Computed values

Within HSE06, an ordered Mg0.2Hg0.8Se(100) slab (I-4m2) (6.5 Å film) is found to have a calculated band-gap energy of 1.43 eV.

V_Te[0] (site 4 of 4) in Cu3Ga3Se2Te4 (Cc) (24-atom cell, from the pure elements) was studied in HSE06 (remark: doubtful: it includes the strain energy of another functional's geometry), where its E_form equals 2.40 eV.

Mn_Mo (site 3 of 3) in Mo3Rh5 (Amm2) (1 in 12) was studied in r2SCAN+rVV10, where its substitutional energy equals 0.04 eV.

an YHfCu4(101) slab (P4/mmm) (9.3 Å film) was studied in HSE06, where its work function Φ equals 4.20 eV.

BaAgP (P6_3/mmc) was studied in r2SCAN, where its mean atomic volume equals 26.2 Å3/atom. Experimentally, it has a volume of 25.76 Å³/atom (diffraction).

an ordered Sn0.5Ge0.5O2(100) slab (I4_1md) (9.8 Å film) was studied in optB88-vdW, where its conduction band minimum below the vacuum level equals 6.98 eV.

Within rev-vdW-DF2, La3Pt2NiIn3 (P31m) is found to have an average DOS within approximately ±0.4 eV of the Fermi level of 0.682 states/eV per atom.

Within r2SCAN, Se_i[0] in BaSc2Se4O12 (P-1) (38-atom cell) is found to have a largest host-atom relaxation distance of 1.150 Å.